monoclinic Mg3SeS2 (Cc, #9); first-order quasi-harmonic phonons in HSE06 (with r2SCAN's k-mesh correction); HSE06 volume at 300 K including vibrational effects: 24.04 Å3/atom; degree of cancellation of the positive part of the thermal expansion by negative-γ phonon modes at 300 K with the HSE06 hybrid functional: 31 %
inverse spinel NiFe2O4 (Imma); r2SCAN+U; bulk modulus K: 198 GPa; vs expt.: NiFe2O4 (Fd-3m): bulk modulus 198.2 GPa (single crystal, from measured single-crystal elastic constants)
tetragonal LaPdGa6 (P4/mmm, #123); DFT (r2SCAN); ΔHf: -0.58 eV atom⁻¹
Ba2CuSi2O7 (P-421m); r2SCAN+U; crystal density: 4.59 g/cm^3; energy above the lowest-energy combination of other phases: 25 meV/atom
chalcopyrite NaPN2; derived from AMSET without the carriers' screening of phonons (r2SCAN's bands fitted to HSE06's, with spin-orbit coupling), and from the phonons' Boltzmann equation (r2SCAN); ZT at optimal n-type doping (T = 300 K, calculated κL): 0.003
Sr4Cu2O7 (P21/c); r2SCAN+U+rVV10; V/N: 13.7 Å3/atom
cubic YZr3N4 (Pm-3m, #221); DFT (r2SCAN); relative spread of the superconducting gap over the Fermi surface (r2SCAN, with any SOC correction): 52 %; r2SCAN London penetration depth λL in the clean limit, including any SOC correction: 35 nm; clean-limit coherence length (r2SCAN, with any SOC correction): 89 nm; λep⟨(ħω)²⟩ in r²SCAN, including any correction for spin–orbit coupling: 1026 meV²; α²F-weighted log-average phonon energy from r2SCAN, including any correction for SOC: 30.3 meV
orthorhombic Ti3GeN (Cmcm, #63); phonons alone in r2SCAN, at 300 K; conduction-electron mean free path at 300 K calculated with r2SCAN plus any correction for spin-orbit interaction: 5.7 nm; phonon-limited electrical resistivity at 300 K: 30.74 μΩ·cm
Cd2SnGeP4 (I-4); ensemble Monte Carlo (on r2SCAN's valleys corrected by HSE06); (v_peak − vd(2E_peak))/v_peak for electrons: 29 %; peak electron drift velocity: 2.083 10⁷ cm/s; applied field needed to bring electrons to 90% of their highest drift velocity: 6.8 kV/cm; MC-simulated electron mobility μn along the applied field: 4400 cm² V⁻¹ s⁻¹; electric field at peak electron drift velocity: 9.8 kV/cm; average electron energy at 100 kV/cm: 0.611 eV
monoclinic La4Co2Sn5 (C2/m, #12); DFT (r2SCAN) (remark: the magnetic order is undecided); largest atomic magnetic moment: 1.62 μ_B; magnetization: 0.12 T; magnitude of the spin polarisation of the Fermi-level density of states: 23 %; lowest energy among non-FM spin configurations, referenced to FM: 0.0 meV per magnetic atom
half-Heusler ScPtBi; r2SCAN+rVV10; net spin moment: 0.00 μB per atom
rock salt LaSb (Fm-3m, #225); r2SCAN+rVV10; net spin moment: 0.00 μB per atom
Hf3CuSi3 (C2/m); DFT (r2SCAN); crystal density: 10.07 g/cm^3; energy above the lowest-energy combination of other phases: 9 meV/atom; atomization energy per atom: 6.05 eV atom⁻¹; DOS(EF): 0.33 per eV per atom
tetragonal Li2InAlSe4 (I-4, #82); r2SCAN+rVV10; net spin moment: 0.00 μB per atom
NbRuSb half-Heusler; r2SCAN+rVV10; ΔHf: -0.52 eV atom⁻¹
tetragonal Pd4Pt5 (I4/mmm, #139); r2SCAN+rVV10, from the Fermi surface; average plasma frequency ωp: 6.70 eV